First-principles data

Q: What does r2SCAN give for SrPd2Al2 (I4/mmm)?
A: The incompressibility is 71 GPa.

Task: estimate the r2SCAN result for Nd2Cu3Zn3Ge3 (P-62m).
Answer: incompressibility 92 GPa

Q: What does r2SCAN give for Li3NiIr5Zn (P1)?
A: The incompressibility is 188 GPa.

Task: estimate the r2SCAN+rVV10 result for SrIn2AsP (Pnma).
Answer: incompressibility 56 GPa

Task: estimate the r2SCAN result for LaBiBr6 (P-6).
Answer: incompressibility 18 GPa

When Hf3N4 (I-43d) is measured, the bulk modulus is 227 GPa (powder, compression measurements).
Task: estimate the r2SCAN result for c-Hf3N4.
Answer: incompressibility 216 GPa

Q: What does r2SCAN+rVV10 give for Mg(XeF2)2(AsF6)2 (Pbam)?
A: The incompressibility is 16 GPa.

Task: estimate the r2SCAN+U result for CuBe2CoO4 (I-4).
Answer: incompressibility 182 GPa

Q: What does r2SCAN give for Rb2WO3(TeO3) (R3m)?
A: The incompressibility is 44 GPa.

Q: What does r2SCAN+rVV10 give for Zn4Sb3Te (I-42m)?
A: The incompressibility is 51 GPa.

Q: What does r2SCAN give for MgAu2O4 (I41)?
A: The incompressibility is 115 GPa.

Q: What does r2SCAN give for RhPO4 (Cmcm)?
A: The incompressibility is 143 GPa.

Task: estimate the r2SCAN result for Gd2Cu2O5 (Pbam).
Answer: incompressibility 146 GPa

Task: estimate the r2SCAN result for Pt7I2Br12 (Cmce).
Answer: incompressibility 8 GPa

Q: What does r2SCAN+rVV10 give for BiAuTe (C2/c)?
A: The incompressibility is 40 GPa.

Q: What does r2SCAN give for Ba2BiZnO6 (Fm-3m)?
A: The incompressibility is 109 GPa.